| Crystal | Space group | Case | Method | Remark | Result | lab value |
|---|---|---|---|---|---|---|
| Mn3ZnC | No. 221 | - | WC | - | near-Fermi-level density of states (DOS, window half-width ≈ 0.2 eV) 0.623 states/eV per atom; spin polarisation of the electronic states near the Fermi level -56.05 %; largest on-site spin moment 2.362 μB | ordered moment 1.3 μB (powder, for Mn, 295 K, neutron diffraction) |
| PbCd3Se2Te2 | Cm | - | PET-OMat-S (machine-learned potential) | - | volume 27.7 Å3/atom | - |
| K2PtSe2 | No. 36 | - | PBEsol | - | B_0 31 GPa | - |
| K2ThCu2S4 | C2/m | +1% biaxial strain in the (100) plane | r2SCAN | - | lowest zone-center optical phonon frequency (negative if imaginary) 69.17 cm⁻¹; ε_∞ (isotropic average) 5.280; polarization-averaged long-wavelength refractive index 2.298 | - |
| AuAlS2 | No. 13 | under uniaxial strain of +2.25% in the [001] direction | N12 | - | strain energy 3.085 meV atom⁻¹; uniaxial stress (tension positive) 2.572 GPa | - |
| ordered TiSi0.5Ge0.5O4 | No. 119 | at the lattice parameters of Hf2SiGeO8 | HSE06 | - | mean nearest-neighbour (NN) spacing 1.779 angstrom; avg. NN distance at the Ti site (8 neighbors) 2.174 angstrom | - |
| RbAuSeS | No. 26 | - | PBEsol | - | ε_∞ (isotropic average) 7.006; polarization-averaged long-wavelength refractive index 2.647 | - |
| RbY2InS4 | No. 187 | - | BEEF-vdW | - | formation energy per atom -1.75 eV per atom | - |
| SrCaCuGa | Amm2 | - | AM05 | - | near-Fermi-level density of states (DOS, window half-width ≈ 0.2 eV) 0.811 states/eV per atom; ⟨v_F⟩ 3.940 10⁵ m/s | - |
| Sn2TiTe6 | R-3 | - | PBEsol+DMFT | - | largest persistent d-electron local moment in the paramagnet 0.157 μB; highest instantaneous on-site magnetic moment of the d electrons 1.550 μB; quasiparticle mass renormalization 1.045 | - |
| MgHf2Sn | No. 123 | - | HSE06 | - | calculated bandgap energy 0.00 eV | - |
| rock-salt NaF | - | +3% equibiaxial strain in (111) | HSEsol | - | calculated bandgap energy 8.24 eV | unstrained NaF (Fm-3m): band gap 11.5 eV |
| VAu | No. 129 | 8 GPa | MACE-MPA-0 (machine-learned potential) | - | volume 14.8 Å3/atom | - |
| wolframite-type MgMoO4 | No. 13 | - | MS1 | doubtful | harmonic mean of the directional hole effective masses 2.889 m0 | - |
| Hg2MgSe2Te | No. 119 | - | PET-MAD-S 1.6 (machine-learned potential) | - | maximum zone-centre vibrational frequency of the computational cell 276.3 cm⁻¹ | - |
| ordered Mg0.4Cd0.4Zn0.2Te | No. 160 | - | HSE06 | - | calculated direct band gap 1.967 eV | - |
| La2In3Sn | No. 8 | - | PET-OMAD-S (machine-learned potential) | - | B_0 56 GPa | - |
| CaLi2Zn2 | No. 139 | - | AM05 | - | volume 20.0 Å3/atom | - |
| BaCa2I2Br4 | No. 5 | - | PBEsol | - | aggregate shear-wave velocity V_S 1.205 km s⁻¹; Debye temperature Θ_D from the average sound velocity 120.4 K | - |
| CGeSi4 | P3m1 | - | PBEsol | without LO-TO splitting | highest optical phonon frequency at Γ 729 cm⁻¹ | - |
| ordered YSi1.5Ge0.5 | No. 20 | - | r2SCAN | - | average distance between Ge and its 3 nearest neighbours 2.464 angstrom | - |
| Ca6TiS8 | No. 225 | - | r2SCAN | - | harmonic mean of the directional hole effective masses 0.671 m0 | - |
| ordered Ta0.25Nb0.75As0.25Sb0.75 | No. 25 | - | PBEsol | - | volume 19.8 Å3/atom | - |
| KNaYScS4 | No. 10 | - | HSE06 | - | calculated bandgap energy 2.99 eV | - |